First-principles data

## B2 MnNi (Pm-3m)
PBEsol results
theoretical density: 7.985 g/cm3
average nearest-neighbor distance: 2.485 angstrom
a: 2.870 angstrom
average distance from the Mn site to its 8 nearest neighbors: 2.485 angstrom
measured: a = 2.97 Å (β, cubic, powder, precipitate isolated from aged Fe-Ni-Mn martensite, X-ray diffraction)

## Al5Ta3 (Pmmm), +2% biaxial strain in the (001) plane
PBE results
mean density of states in a window of roughly ±0.2 eV centred on EF: 0.554 states/eV per atom
ΔE vs. the undeformed cell: 8.184 meV atom⁻¹
⟨σ∥⟩ (tension positive): 3.681 GPa

## MoCrCN (P-6m2), at 4 GPa
PBEsol results
volume per atom: 8.9 Å3/atom

## CaMg2Bi2 (P-3m1)
PBE+D3(BJ) results
direction-averaged hole mass mh (harmonic mean): 0.109 m_e
measured: hole mass = 0.46 m_e (single crystal, density-of-states mass from room-temperature Seebeck and Hall data)

## FeB-type titanium monosilicide (Pnma), at 5 GPa
PBE results
a: 6.450 angstrom
lattice parameter b: 3.612 angstrom
lattice constant c: 4.958 angstrom
theoretical density: 4.367 g/cm3
average nearest-neighbor distance: 2.462 angstrom
smallest first-neighbour distance of silicon: 2.383 angstrom
measured: TiSi (Pnma): a = 6.55, b = 3.64, c = 4.99 Å (published cell of synthetic TiSi, on the paper's own axes); TiSi (Pnma) at ambient pressure: density = 4.32 g/cm³ (X-ray)

## InB3As4 (P-43m)
r2SCAN results
remark: doubtful: the gap is so narrow that the bands may be crossed or inverted
computed energy gap: 0.09 eV

## Ga3O4 (Fd-3m), -0.8% uniaxial strain along [001]
GFN1-xTB (tight binding) results
volume per atom: 11.7 Å3/atom

## CoAuAs2 (P-3m1), +3% biaxial strain in the (10-10) plane
LAK results
mean density of states in a window of roughly ±0.2 eV centred on EF: 0.669 states/eV per atom
average vF: 3.407 10⁵ m/s
⟨σ∥⟩ (tension positive): 3.094 GPa

## Ti2BiKO6 (P4/mmm)
PBEsol results
remark: doubtful
electron effective mass: 0.69 m_e

## ZnSnO3 (zinc tin trioxide) (R3c), +1.5% uniaxial strain along [0001]
PBE results
computed energy gap: 0.98 eV
measured: unstrained ZnSnO3 (R3c): band gap = 3.4 eV

## zinc-blende CdTe (F-43m), +1.2% biaxial strain in the (001) plane
B3LYP results
computed direct gap Eg,dir: 1.444 eV
measured: unstrained CdTe (sphalerite, F-43m): band gap = 1.5 eV (at Γ)

## Ba2SnPbO6 (I4/m)
PBEsol results
lowest zone-center optical phonon frequency (negative if imaginary): -29.91 1/cm

## Cu7AuIn4 (P2/m)
r2SCAN results
volume per atom: 15.2 Å3/atom

## MnTe (Fm-3m)
RPBE results
remark: not the ground state
volume per atom: 25.4 Å3/atom
measured: MnTe (P63/mmc): volume = 25.25 Å³/atom (diffraction)

## ordered Ge1.5Sn1.5N4 (Imm2)
PET-MAD-S 1.6 (machine-learned potential) results
VRH shear modulus G: 120.6 GPa
aggregate Young's modulus Y (VRH): 301.7 GPa
Poisson's ratio νH in the Hill approximation: 0.250
estimated Vickers hardness (empirical correlation): 18.22 GPa
polycrystalline P-wave velocity: 7.179 km s⁻¹
transverse wave speed cT in a polycrystalline solid: 4.143 km s⁻¹

## ordered In0.5Ga0.25Al0.25N (Pc)
PBE results
computed direct gap Eg,dir: 0.770 eV

## In2Sc2YN5 (C2/m)
PBEsol results
volume per atom: 12.3 Å3/atom

## ZrSi2GeO8 (P-1)
LDA results
remark: doubtful: it includes the strain energy of another functional's geometry
formation energy per atom: -2.88 eV/atom

## CSi2 (Imma)
GFN1-xTB (tight binding) results
remark: doubtful: it relaxed to a cell whose proportions differ from the given one's by over 8%
K0: 130 GPa

## ordered Ge0.5Si2.5N4 (Pm), -0.75% biaxial strain in the (100) plane
LDA results
direction-averaged hole mass mh (harmonic mean): 1.101 m_e
ΔE vs. the undeformed cell: 1.911 meV atom⁻¹
⟨σ∥⟩ (tension positive): -3.639 GPa

## Al2YTiO6 (P4/mmm), at 20 GPa
r2SCAN results
net spin moment: 0.10 Bohr magnetons per atom

## fcc wolfram
r2SCAN results
mean density of states in a window of roughly ±0.2 eV centred on EF: 1.195 states/eV per atom
average vF: 4.995 10⁵ m/s

## ordered MoSe1.5Te0.5 (Pmm2), -0.75% biaxial strain in the (010) plane
PBE+D3(BJ) results
volume per atom: 20.6 Å3/atom

## SnCa3Br8 (P3m1)
rev-vdW-DF2 results
direction-averaged hole mass mh (harmonic mean): 2.721 m_e